Computed values

In experiments on unstrained PbTiO3 (tetragonal perovskite, P4mm), the highest zone-centre phonon is 626.8 cm⁻¹ (ceramic, 300 K, unpolarised Raman). We ran DFT (PBE) on PbTiO3 in Amm2 (constrained to the PbZrO3 lattice) (remark: without LO-TO splitting) and found that its highest optical phonon frequency at Γ is 631 cm-1.
We ran DFT (r2SCAN) on ordered W0.4Mo0.6 in C2/m and found that its average volume per atom is 16 A^3/atom.
When ZnS (F-43m) is measured, the highest zone-centre phonon is 276.9 cm⁻¹ (inelastic neutron scattering at room temperature). When 4H-ZnS in P63mc (input structure: variant 1 in space group P63mc) is calculated with DFT (PBE) (remark: without LO-TO splitting), the highest optical phonon frequency at Γ is 325 cm-1.
We ran rev-vdW-DF2 on PbReS2Se2 in P3m1 (at 3 GPa) and found that its volumetric strain is -7.379 %.
When ZrCuSiAs in P4/nmm (-1% biaxial strain in the (001) plane) is calculated with DFT (r2SCAN), the average volume per atom is 16 A^3/atom.
When Hf2ZrNbO8 in R3m is calculated with DFT (r2SCAN), the average volume per atom is 11 A^3/atom.
We ran DFT (PBEsol) on BaScO2I in Cmcm and found that its hole eff. mass (directional harmonic avg.) is 0.691 m_e.
When Ta3Ir2Co6Al in Cm is calculated with vdW-DF-C09, the average volume per atom is 13 A^3/atom.
We ran DFT (PBEsol) on FeAsO3 in R3m (remark: not the ground state) and found that its net magnetic moment μ is 1.0 μB/atom.
When AlVAs2I2 in Cm ([010] axis strained uniaxially by -1.5%) is calculated with PBE+D3(BJ), the lattice parameter along the a axis is 15.06 angstrom, the b is 3.636 angstrom, the lattice parameter c is 6.041 angstrom, the crystal density is 5.189 g/cm3, the mean distance to the closest neighbouring atom is 2.560 angstrom and the shortest As nearest-neighbour distance is 2.438 angstrom.
When unstrained LaIrGe3 (I4mm) is measured, the band gap is 0 eV (a metal, no gap). When LaIrGe3 in I4mm (constrained to the LaIrSi3 lattice) is calculated with DFT (r2SCAN), the calculated band-gap energy is 0.0 eV.
We ran r²SCAN+rVV10 on MnSbS3 in R-3 ((0001)-plane biaxial strain: -2.4%, cell clamped out of plane) and found that its highest spin moment of any atom is 2.890 Bohr magnetons.
As measured, WMoS2Se2 (alloy, P63/mmc) has an optical gap of 1.74 eV (nanostructure, UV-Vis absorbance). When WMoS2Se2 in P-6m2 is calculated with r²SCAN+rVV10, the calculated smallest direct gap is 1.169 eV.
We ran WC on NbMoCN in P3m1 ((0001)-plane biaxial strain: -1.2%) and found that its near-Fermi-level density of states (DOS, window half-width ≈ 0.2 eV) is 0.277 states/eV per atom.
When Na2CoNiO4 in P-3m1 ((0001)-plane biaxial strain: -1.6%) is calculated with CHGNet 0.3.0 (machine-learned potential), the total energy per atom referenced to zero strain is 3.214 meV atom⁻¹ and the mean biaxial stress (tension positive) is -2.945 GPa.
When MnNiTi2O6 in R3 (+3.38% shear strain between [11-20] and [0001]) is calculated with DFT (PBE), the calculated band-gap energy is 0.3 eV.